DFT results

Task: estimate the r2SCAN result for the Cu-Al compound CuAl (#51).
Answer: volume 13 Å3/atom
In the lab, CuAl (C2/m) shows a volume of 14.03 Å³/atom (diffraction).

Task: estimate the r2SCAN result for NbAlPbCaO6 (#146).
Answer: total magnetic moment per atom 0.0 μ_B/atom

Task: estimate the HSE06 result for sodium lanthanum tantalum oxide (NaLaTa2O7) (#36).
Answer: theoretical electronic band gap 4.3 eV

Task: estimate the r2SCAN result for oxygen dissolved at low concentration in scandium zirconium carbide (ScZrC) (#146).
Answer: E_sol(O_C) -5.99 eV, solution energy of O on the C site at saturation 0.86 eV and change in supercell volume on replacing one carbon atom with oxygen -4.2 Å^3

Task: estimate the r2SCAN result for strontium bismuth oxide (SrBiO3) (#148).
Answer: formation enthalpy -2.0 eV atom⁻¹

Task: estimate the r2SCAN+rVV10, against HSE06's band edges result for a Mg dopant on an In site (MgIn) in InTeI (#14).
Answer: acceptor ionisation energy (EA − EV) 0.84 eV and energy separation between the deepest defect level and the nearest band edge 0.84 eV

Q: What does r2SCAN give for manganese iridium germanide (Mn2Ir3Ge2) (#71)?
A: The formation enthalpy is -0.3 eV atom⁻¹.

Task: estimate the r2SCAN+rVV10 result for In2SbSe2 (R-3m).
Answer: total magnetic moment per atom 0.0 μ_B/atom